Simulation summary

Calculations on Ru2PtAg (P3m1) with PET-MAD-S 1.6 (machine-learned potential) yield a cell volume per atom of 14.8 Å3/atom.
Calculations on Hg3Bi2S2Cl8 (C2/m) with DFT (LDA) yield a formation energy of -1.13 eV atom⁻¹.
With DFT-PBEsol, we obtain for PtGe (P63mc) a cell volume per atom of 16.8 Å3/atom. Experimentally, PtGe (Pnma) has a volume of 16.14 Å³/atom (diffraction).
Calculations on Pb2SSe (Pmmn) with LDA (VWN) (remark: doubtful) yield a me* of 0.13 m_e.
Calculations on ZrSiC2 (P3m1) (+1.6% (0001) biaxial strain, out-of-plane dimension fixed) with DFT-PBEsol yield a me* of 0.71 m_e.
With WC, we obtain for AlCu (P4/mmm) a cell volume per atom of 13.6 Å3/atom. In the lab, AlCu (C2/m) shows a volume of 14.03 Å³/atom (diffraction).
With DFT-PBEsol, we obtain for gray As (R-3m) a density ρ of 5.965 g/cm3, an average nearest-neighbor distance ⟨dNN⟩ of 2.537 Å, a cell length a of 3.788 Å, a unit-cell parameter c of 10.07 Å and a ⟨dNN⟩ (As site, 3-fold coordination) of 2.537 Å. When As (R-3m) is measured, the density is 5.72 g/cm³ (grey metallic (rhombohedral)) and a = 3.76, c = 10.548 Å (α (metallic, rhombohedral), 299 K).
Calculations on CsP4F13 (I-4) with DFT-r2SCAN yield a direction-averaged hole mass mh (harmonic mean) of 3.350 m_e.
Calculations on SnSiO4 (Cmmm) with PBE0 yield a computed smallest direct gap of 4.777 eV.
With DFT-HSE06, we obtain for wurtzite MgO (P63mc) (+3% (11-20) biaxial strain, out-of-plane dimension fixed) a computed electronic band gap of 4.81 eV. Experimentally, unstrained MgO (rock salt, Fm-3m) has a band gap of 7.83 eV.
Calculations on CoNiGeSi (Pmc21) (-4.5% [100] uniaxial strain) with MACE-MPA-0 (machine-learned potential) yield an E(ε) − E(0) of 5.749 meV/atom and a uniaxial stress (+ tensile, − compressive) of -3.173 GPa.
Calculations on MgCd2PbO4 (Amm2) with DFT (LDA) yield a computed electronic band gap of 0.89 eV.
Calculations on Ag3CdNiSe4 (P-43m) with DFT-PBE yield a formation energy of -0.07 eV atom⁻¹.
With PET-OMat-S (machine-learned potential), we obtain for ZrHf2C2Si (P3m1) (-1.2% biaxial strain in the (0001) plane) a cell volume per atom of 14.6 Å3/atom.
With MACE-MPA-0 (machine-learned potential), we obtain for TiCo6Ge3Si3 (P3m1) a stiffness matrix element C44 of 81.08 GPa, a Voigt-Reuss-Hill Poisson ratio ν_VRH of 0.291, an aggregate compressional wave velocity VP of 6.630 km s⁻¹, an isotropic aggregate VS of 3.600 km s⁻¹ and a Debye temperature from elastic constants of 515.2 K.
With DFT-PBEsol, we obtain for Fe7Co (P2/m) (-2% [010] uniaxial strain) a cell length a of 2.431 Å, a b of 3.870 Å, a unit-cell parameter c of 9.237 Å, a density ρ of 8.623 g/cm3, an average nearest-neighbor distance ⟨dNN⟩ of 2.394 Å and a min. Co–1NN distance of 2.394 Å.
With SevenNet-l3i5 (machine-learned potential), we obtain for Sc4InN5 (C2/m) (+2% (001) biaxial strain, out-of-plane dimension fixed) an E(ε) − E(0) of 12.75 meV/atom and an average in-plane normal stress (+ tensile, − compressive) of 8.181 GPa.
With optB88-vdW, we obtain for MnSb2Se4 (C2/m) (AFM stacking of FM (001) layers) (remark: doubtful: it includes the strain energy of another functional's geometry) an energy difference ΔE with respect to the ferromagnetically initialised state of -6.63 meV per Mn atom.
With DFT-PBE, we obtain for Pd2Si (Fm-3m) a softest optical mode frequency at q = 0 (negative if unstable) of 181.1 cm^-1.
Calculations on TaW2CN2 (P3m1) with rSCAN yield an electronic DOS in a window of about ±0.2 eV centered on the Fermi energy of 0.306 states/eV per atom.
Calculations on HfZr3Au6In6 (I-42m) with DFT-r2SCAN yield a computed electronic band gap of 0.00 eV.
With MS2, we obtain for a free-standing 2D crystal of Cd2PCl (uniaxially strained in-plane by +1.6%, normal to a shortest lattice vector) (remark: doubtful) an ionization potential of 4.49 eV.
With DFT-PBEsol, we obtain for Ta3VS10 (Pm) a softest optical mode frequency at q = 0 (negative if unstable) of -29.64 cm^-1.
Calculations on MnFe2Ni9 (Cmmm) (+3% biaxial strain parallel to (100)) with DFT-PBEsol yield a cell length a of 4.858 Å, a b of 15.28 Å, a unit-cell parameter c of 3.602 Å, a density ρ of 8.630 g/cm3, an average nearest-neighbor distance ⟨dNN⟩ of 2.423 Å and a min. Ni–1NN distance of 2.411 Å.
Calculations on TaWRu (Amm2) with MACE-MPA-0 (machine-learned potential) yield a K0 of 266 GPa.
Calculations on ZrPCl (P-4m2) (at 2 GPa) with MACE-MPA-0 (machine-learned potential) yield a cell volume per atom of 22.2 Å3/atom.
Calculations on Cs3PdF5 (P4/mbm) with DFT-r2SCAN yield a cell length a of 7.864 Å, a unit-cell parameter c of 6.657 Å, a density ρ of 4.842 g/cm3 and an average nearest-neighbor distance ⟨dNN⟩ of 2.430 Å. In the lab, it shows a = 7.848, c = 6.688 Å (tetragonal, single crystal).
Calculations on SrAl2HfO6 (Imm2) with HSE06@PBE yield a computed electronic band gap of 5.94 eV.
Calculations on Si4GeSn3 (Cmm2) (+1.6% biaxial strain in the (001) plane, other dimensions held) with DFT-r2SCAN yield an electronic DOS in a window of about ±0.2 eV centered on the Fermi energy of 0.014 states/eV per atom, an E(ε) − E(0) of 5.926 meV/atom and an average in-plane normal stress (+ tensile, − compressive) of 2.328 GPa.
Calculations on a free-standing 2D crystal of WMoSe4 with HSE06@PBE yield an electron affinity of 3.35 eV.
With PET-OMat-S (machine-learned potential), we obtain for NiFe (Pmmn) (-2% biaxial strain parallel to (001)) an E(ε) − E(0) of 8.836 meV/atom and an average in-plane normal stress (+ tensile, − compressive) of -6.395 GPa.
With PET-OMat-S (machine-learned potential), we obtain for Ru2Co3Ni3 (P-4m2) a cell volume per atom of 11.7 Å3/atom.